DFT results

Crystal  Space group  Case  Theory  Remark  Volume [Å³/atom]  experiment
PbTiO$_3$  Amm2  -1% biaxial strain in the (100) plane  PBE  -  12.9  unstrained PbTiO3 (P4mm): volume = 12.68 Å³/atom (298 K, diffraction)
YAlN$_2$  R-3m  at 12 GPa  PBEsol  -  10.7  -
Hg$_2$Cd$_2$O$_3$S  P4/mmm  -  MACE-MPA-0 (machine-learned potential)  -  16.5  -
CoNiGeSi  P2$_1$  +2% uniaxial strain along [010]  PET-MAD-S 1.6 (machine-learned potential)  -  11.6  -
TaTi$_2$C$_2$Si  P-6m2  +1.6% uniaxial strain along [11-20]  r²SCAN  -  12.4  -
Sc$_2$GaAl$_3$N$_6$  Cm  -  PBEsol  -  11.7  -
ScAlN$_2$  P4/mmm  -  PBE  -  10.2  -
Ta$_2$Nb$_3$C$_5$  C2/m  -  PBEsol  -  11.0  -
TiCo$_2$Ni  P4/mmm  +0.8% biaxial strain in the (100) plane  PBEsol  -  11.2  -
rhombohedral BiFeO3  R3c  -1.6% uniaxial strain along [0001]  PBE  not the ground state  12.2  unstrained BiFeO3 (R3c): volume = 12.40 Å³/atom (10 K, diffraction)
Si$_4$CGe$_3$  Amm2  +1.5% uniaxial strain along [100]  PBEsol  -  18.4  -
SnGeTe$_2$  R-3m  +1% uniaxial strain along [11-20]  PBEsol  -  28.5  -
RbK2Ni2O4  No. 63  -  PBE+U  -  17.0  -
HfZrTiN$_3$  Imm2  +0.8% uniaxial strain along [100]  PBEsol  -  11.0  -
ZnO  -  +1.6% uniaxial strain along [1-100]  Tersoff (force field)  -  11.8  unstrained ZnO (P63mc): volume = 11.90 Å³/atom (293 K, diffraction)
rock-salt YbSe  Fm-3m  -  PET-OMat-S (machine-learned potential)  -  22.6  volume = 22.67 Å³/atom (diffraction)
dhcp Cu  -  -  LDA  -  10.9  Cu (Fm-3m): volume = 11.81 Å³/atom (diffraction)
Y5Si3  P63/mcm  -0.5% uniaxial strain along [0001]  PBEsol  -  23.8  -
AlBN2  Cm  -1.6% biaxial strain in the (100) plane  LDA  -  8.6  -
Hf$_2$Zr$_3$N$_5$  C2/m  +2.4% biaxial strain in the (010) plane  PET-OMat-S (machine-learned potential)  -  12.3  -
Co$_3$NiSi$_8$  R-3m  -0.5% uniaxial strain along [11-20]  PET-OMAD-S (machine-learned potential)  -  12.6  -
LiAlSn2P4  I-4  at 3 GPa  PBE+D3(BJ)  -  21.6  -
MoTiLi2O6  #123  at 5 GPa  PBE  -  11.2  -
B11 TiCu  -  -  PBE  -  14.4  volume = 14.22 Å³/atom (diffraction)
LaYTa$_2$O$_8$  C2  +1.5% biaxial strain in the (001) plane  SevenNet-0 (machine-learned potential)  -  13.6  -
B$_3$AsSb$_2$  I-4m2  -  PBEsol  -  16.5  -
GeSi$_3$  C2/m  at 3 GPa  Tersoff (force field)  -  20.0  -
NaLiClBr  R3m  at 1 GPa  PBE  -  21.2  -
Ta$_2$Nb$_2$WC$_5$  R-3m  +2% biaxial strain in the (0001) plane  PBEsol  -  11.1  -
MgCr$_2$O$_4$  Cmc2$_1$  -0.5% uniaxial strain along [001]  rigid-ion Morse (force field)  -  9.5  unstrained MgCr2O4 (Fd-3m): volume = 10.32 Å³/atom (293 K, diffraction)
LiRuIn$_2$  Fm-3m  +3% biaxial strain in the (110) plane  PBE  -  18.3  unstrained LiRuIn2 (Fm-3m): volume = 16.69 Å³/atom (diffraction)
SnTiSi$_2$O$_8$  Pmmm  -  RPBE  -  10.2  -